Calculated properties

TiPt3SSe7 (#6), chlorine incorporated on the selenium sublattice (site 2 of 7), 1/14 substitution by GFN1-xTB (tight binding) -> electronic density of states near the Fermi level (within about 0.4 eV) 0.456 states/eV per atom
TaNb3Se8 (P2/m) by DFT-PBEsol -> lattice parameter along the a axis 5.754 Å, cell parameter along the b axis 3.403 Å, unit-cell edge length c 13.05 Å
orthorhombic germanium(II) sulfide, 2D sheet, layer number N = 1 by PBE0@PBE -> calculated band gap E_g 2.98 eV [observed: GeS (Pnma): band gap 1.6 eV (nanostructure, 60 layers, absorption edge)]
GaAl3As4 (Cc) by DFT-PBEsol -> harmonic mean of the directional hole effective masses 0.190 m0
LuAl3N4 (#156), cadmium incorporated on the aluminum sublattice (site 3 of 3), with 8.33% cadmium by PBEsol+D3 (remark: doubtful) -> total spin magnetic moment of the cell 1 μ_B, maximum site-projected spin moment 0.204 μ_B
yttrium orthoniobate (#4), (100) facet, 10.4 Å slab by DFT-r2SCAN (remark: doubtful: it includes the strain energy of another functional's geometry) -> E_surf 1.07 J/m2
HfO2 (P42/nmc), (100) surface, 5.4 Å film by DFT-r2SCAN -> E_surf 2.01 J/m2
NbTiO4 (I-4m2), (100) surface, 7.8 Å film by DFT-PBE -> electron work function 3.77 eV